Computed values

crystal & symmetry & system & theory & remark & result & experiment \\
\hline
Al$_2$PSb & R3m, No. 160 & +1.6% biaxial strain in the (0001) plane & DFT-PBE & - & calculated electronic band gap 0.35 eV & - \\
Ge$_2$PBr & - & freestanding sheet, -1% biaxial strain in its plane & DFT (LDA) & - & energy relative to the unstrained structure 1.313 meV atom⁻¹; mean in-plane stress (σ$_{xx}$ + σ$_{yy}$)/2 (negative in compression) -1.061 N/m & - \\
rock-salt CdTe & Fm-3m & - & PET-OMat-S (machine-learned potential) & - & isotropic aggregate V$_P$ 3.160 km/s; polycrystalline transverse sound velocity 1.716 km/s; θ$_D$ from the mean sound velocity 185.8 K & CdTe (F-43m): longitudinal speed of sound 3.08 km/s, Debye temperature 160 K (calorimetric, limit T to 0 K); CdTe (zincblende, F-43m): transverse speed of sound 1.7 km/s (300 K) \\
TiSnS2Se2 & - & sheet & DFT (r2SCAN) & - & near-Fermi-level density of states (DOS, window half-width ≈ 0.2 eV) 0.147 states/eV per atom & - \\
CrSeO$_3$F & P2$_1$/c, No. 14 & - & DFT (r2SCAN) & - & magnetic moment per atom 0.50 μ_B/atom & - \\
ErCrSi3 & P63/mmc & - & DFT-PBE & - & cell length a 5.831 Å; lattice constant c 5.523 Å & - \\
strontium titanate & Pm-3m, No. 221 & on the lattice of SrNbO3 & DFT-PBE & - & average nearest-neighbor distance ⟨d$_{NN}$⟩ 2.199 Å; average Ti-site bond length (6 nearest neighbors) 2.031 Å & - \\
wurtzite InP & P63mc & - & DFT-PBEsol & - & calculated electronic band gap 0.56 eV & InP (P63mc): band gap 1.42 eV (nanostructure, 300 K, photoluminescence) \\
Ti2STe3 & P3m1 & - & rev-vdW-DF2 & - & density ρ 5.607 g cm⁻³; average nearest-neighbor distance ⟨d$_{NN}$⟩ 2.671 Å; cell length a 3.616 Å; lattice constant c 13.36 Å; average Ti-site bond length (6 nearest neighbors) 2.706 Å & - \\
3R delafossite CuYO$_2$ & - & - & DFT-PBE & - & electron effective mass 0.69 m0 & - \\
Na$_6$SbBi & P-6m2, No. 187 & - & DFT (r2SCAN) & doubtful: it includes the strain energy of another functional's geometry & ΔE$_f$ -0.54 eV/atom & - \\
PbGe$_7$ & P3m1, No. 156 & +3.6% uniaxial strain along [1-100] & GFN1-xTB (tight binding) & - & near-Fermi-level density of states (DOS, window half-width ≈ 0.2 eV) 0.125 states/eV per atom; energy relative to the unstrained structure 6.188 meV atom⁻¹; uniaxial tensile stress (negative in compression) 2.188 GPa & - \\